According to LDA, tetragonal SnO (-0.75% equibiaxial strain in (001)) has a volume of 16.8 Å³ per atom. Experimentally, unstrained SnO (P4/nmm) has a volume of 17.48 Å³/atom (diffraction). At the LDA level, 4H-CdI2 shows a volume of 33.3 Å³ per atom. As measured, CdI2 (P3m1) has a volume of 35.45 Å³/atom (diffraction).